Computed values

| crystal | symmetry | case | functional | remark | result | experimental value |
|---|---|---|---|---|---|---|
| ZrTi3O8 | Cmmm | (100) surface, 9.7 Å film | revPBE | - | ionisation energy 7.12 eV | - |
| Ta2W3CN4 | P-6m2 | S substituting for C, 1 in 4 | rSCAN | - | average DOS within approximately ±0.4 eV of the Fermi level 0.365 states/eV per atom | - |
| rhombohedral MoS2 | - | 2D sheet, 1 layer | PBE+D3(BJ) | - | cleavage energy 0.53 J/m² | - |
| CdSe | No. 36 | substitutional arsenic impurity at the selenium site, under -0.8% of biaxial strain in the (11-20) plane, 25% As | r²SCAN+rVV10 | - | calculated largest energy gap near the Fermi level 0.724 eV; calculated E_LUMO − E_HOMO 0.000 eV | undoped CdSe (hexagonal): band gap 1.75 eV (A valence band) |
| Ti2VCN2 | P-3m1 | - | vdW-DF-cx | doubtful | calculated energy band gap 0.00 eV | - |
| Ag(11-20) | No. 166 | 4.3 Å film | SCC-DFTB (tight binding) | - | surface energy 1.24 J/m² | Ag (Fm-3m): mean surface energy 1.14 J/m² |
| NbPS | No. 71 | - | r²SCAN | - | unit cell dimension a 3.497 Å; lattice parameter b 4.710 Å; cell length c 11.91 Å | a = 3.438, b = 4.725, c = 11.88 Å (diffraction, on the paper's own axes) |
| Zn2Na2O3 | No. 14 | neutral oxygen vacancy (6-fold site), 28-atom cell, from the pure elements | MACE-MPA-0 (machine-learned potential) | - | energy of formation 4.29 eV | - |